Compound & Symmetry & System & Functional & Remark & Result & expt. \\
\hline
HfZr₃S₆Se₂ & P3m1 & - & rev-vdW-DF2 & - & onset of strong absorption (10 per μm) 1.394 eV; reflectance at 589 nm 40.19 %; refractive index at 589 nm 3.942; extinction coefficient at 589 nm 1.393; refractive index at 193 nm 1.846; extinction coefficient at 193 nm 2.077 & - \\
SnZn5Te6 & P3m1 & - & PBEsol & - & formation energy -0.3 eV per atom & - \\
Ni₆AlGaSi₄ & P6/mmm & - & PBEsol & - & volume 13 Å³ per atom & - \\
Cu2In2S3Te & C2 & - & r2SCAN & - & computed band gap 0.4 eV & - \\
NaLiV₂Se₃S & C2/m & (001) plane strained biaxially by +3% & evGW0@r2SCAN & - & computed band gap 0.8 eV & - \\
HfRuRhIn & P4/nmm & - & MACE-MPA-0 (machine-learned potential) & - & volume 17 Å³ per atom & - \\
Cr₃Sn & Pm3̄n & - & PBEsol & - & density of states within about 0.2 eV of the Fermi level 0.923 states/eV per atom; shear modulus (Hill average) 97.29 GPa; Young's modulus (Hill average) 254.1 GPa; elastic constant C11 366.3 GPa; elastic constant C12 144.0 GPa; elastic constant C44 89.00 GPa & - \\
Li₃AgI₄ & Pc & - & r2SCAN+D3(BJ)-ATM & doubtful: it includes the strain energy of another functional's geometry & formation energy -1.3 eV per atom & - \\
C₆H₁₄N₄O₄S₂ & P1̄ & - & rVV10 & - & volume 10 Å³ per atom & volume 10.85 Å³/atom (300 K, diffraction) \\
ZrSeTe & I2₁2₁2₁ & +0.5% [010] uniaxial strain & M06-2X & - & computed smallest direct gap 4.213 eV; median energy of the optical transitions 6.884 eV & - \\
CoNi₃Al₂ & Pmmm & up-up-down magnetic order & AM05 & - & computed band gap 0.0 eV & - \\
VCo₃ & P6₃/mmc & - & LDA & - & density of states within about 0.4 eV of the Fermi level 1.072 states/eV per atom & - \\
Sr₂AlTaO₆ (strontium aluminum tantalate) & P4/mmm & P4/mmm configuration 1 prior to optimization & HSE06 & - & computed band gap 4.2 eV & - \\
MgNb₂C & R3m & - & PBEsol & - & density of states within about 0.2 eV of the Fermi level 0.558 states/eV per atom; mean Fermi velocity 2.582 10⁵ m/s; shear modulus (Hill average) 73.32 GPa; Young's modulus (Hill average) 184.9 GPa; elastic constant C11 253.3 GPa; elastic constant C12 103.5 GPa & - \\
DyRu2Pb2 & I4/mmm & - & PBEsol & - & formation energy 0.2 eV per atom & - \\
FeAu5Ag2 & I4/mmm & - & HSE06 & - & density of states within about 0.2 eV of the Fermi level 0.244 states/eV per atom; spin polarisation near the Fermi level -0.39 %; largest spin moment on one atom 3.616 μB & - \\
RbAuF6 & R-3 & - & HSE06 & - & computed smallest direct gap 4.565 eV; hole mass (harmonic mean over directions) 4.778 m_e & - \\
C7H3F2As & P21/m & at 2 GPa & r2SCAN+rVV10 & - & mean electron effective mass 2.16 electron masses & - \\
FePdNi & C2/m & - & HISS & - & net magnetic moment 1.5 μB per atom & - \\
Mn₅S₆ & P3̄1c & - & PBEsol & not the ground state & density of states within about 0.4 eV of the Fermi level 0.729 states/eV per atom; spin polarisation near the Fermi level -26.93 %; largest spin moment on one atom 2.355 μB & - \\
RuNiCu3Al5 & P4mm & - & MACE-MPA-0 (machine-learned potential) & - & bulk modulus 146 GPa & - \\
BaMgCu₂P₂ & P3̄m1 & - & r2SCAN & - & volume 19 Å³ per atom & - \\
TaV₂MoO₆ & R3 & +1.6% biaxial (0001) strain at constant perpendicular cell length & r2SCAN & - & mean distance to the nearest neighbour 2.038 Å; shortest distance from Ta to its first shell of neighbours 2.051 Å; longest distance from Ta to its first shell of neighbours 2.121 Å & - \\
In₅As₃S₃ & Pmm2 & - & r2SCAN & - & volume 29 Å³ per atom & - \\